According to r2SCAN, tetragonal Co13La6Pb [I4/mcm] has an E_form of -0.1 eV per atom. According to r²SCAN+U, tetragonal CrF6FeIn [I-4m2] has an E_form of -2.6 eV per atom. At the r²SCAN+U level, Sr2CoO4 [P21] shows an E_form of -2.2 eV per atom. According to r²SCAN+rVV10, TlLuOS [R-3m] has an E_form of -2.3 eV per atom. At the r²SCAN+U level, orthorhombic CrO8VY2 [F222] shows an E_form of -3.0 eV per atom. At the r²SCAN+rVV10 level, Bi25O24Cl27 [Cmmm] (no spin) shows an E_form of -1.5 eV per atom. According to r2SCAN, trigonal Be4FeV [P-3m1] has an E_form of -0.2 eV per atom. According to r²SCAN+rVV10, monoclinic F11PPb3 [C2/m] has an E_form of -2.7 eV per atom. At the r2SCAN level, orthorhombic Al2Ca6Ni [Immm] shows an E_form of -0.1 eV per atom. At the PBE level, orthorhombic CdS [Cmcm] shows an E_form of -0.4 eV per atom. When CdS (wurtzite, P63mc) is measured, the formation enthalpy is -144.3 kJ/mol, or -0.7478 eV/atom (298 K). At the r2SCAN level, hexagonal Cs2Pt [P63/mmc] shows an E_form of -0.1 eV per atom. At the r2SCAN level, TiAl2 [P63/mmc] shows an E_form of -0.4 eV per atom. At the r2SCAN level, LuTaO4 [P4/nbm] shows an E_form of -3.5 eV per atom. According to r²SCAN+rVV10, trigonal I2Mg5Se4 [P-3m1] has an E_form of -1.4 eV per atom. At the r²SCAN+rVV10 level, rhombohedral Bi2CaTe4 [R-3m] shows an E_form of -0.7 eV per atom. At the PBE level, YAu6In [Pmm2] shows an E_form of -0.4 eV per atom. According to r2SCAN, Tl4WO5 [Cc] has an E_form of -1.4 eV per atom. At the PBE level, tetragonal Ba2OTl [I4/mcm] shows an E_form of -1.5 eV per atom. According to PBE, orthorhombic Ge3Ni2Sc3 [Cmcm] has an E_form of -0.8 eV per atom. According to r2SCAN, V3RuOs2Be2 [C2] has an E_form of -0.3 eV per atom. At the r2SCAN level, TlCr3Se5 [C2/m] shows an E_form of -0.8 eV per atom. According to HSEsol, orthorhombic CuNaTe [Pnma] has an E_form of -0.6 eV per atom. At the r2SCAN level, VRe [Pm-3m] shows an E_form of -0.4 eV per atom. At the r2SCAN level, BaNb2O6 [P4/mmm] shows an E_form of -3.1 eV per atom. At the r²SCAN+rVV10 level, orthorhombic AuI2K [Pnma] shows an E_form of -0.8 eV per atom. At the r2SCAN level, cubic CaIn2S4 shows an E_form of -1.2 eV per atom. According to r2SCAN, LaMoZn12 [Fm-3c] has an E_form of -0.1 eV per atom. At the r²SCANh level, rhombohedral Ag3Au2Cu3S4 [R-3m] shows an E_form of -0.2 eV per atom. According to r²SCAN+rVV10, rhombohedral Bi3Te10Tl5Tm2 [R-3m] has an E_form of -0.7 eV per atom. According to r2SCAN, tetragonal B2SnV5 [I4/mcm] has an E_form of -0.4 eV per atom. At the r2SCAN level, tetragonal CdCl2Cs2I2 [I4/mmm] shows an E_form of -1.7 eV per atom. At the PBE0 level, orthorhombic AlHO2 [Cmc21] shows an E_form of -2.4 eV per atom. As measured, AlHO2 (Cmc21) has a formation enthalpy of -996.1 kJ/mol, or -2.581 eV/atom (calorimetry).